formula, space group, system, method, remark, result, lab value
ZrBaO3, P63/mmc, -, PBEsol, -, volume 15.2 Å³/atom, ZrBaO3 (Pm-3m): volume 14.73 Å³/atom (diffraction)
Nb3TaS8, P2/m, -, SevenNet-l3i5 (machine-learned potential), without LO-TO splitting, highest zone-center phonon 416 cm-1, -
LiAgO, P4/mmm, under 2.5 GPa pressure, PBEsol, -, lowest optical phonon at the zone centre (negative if imaginary) 74.46 cm⁻¹, -
ReMoSe4, P-6m2, -, MACE-MPA-0 (machine-learned potential), doubtful: it includes the strain energy of another functional's geometry, formation energy -0.36 eV/atom, -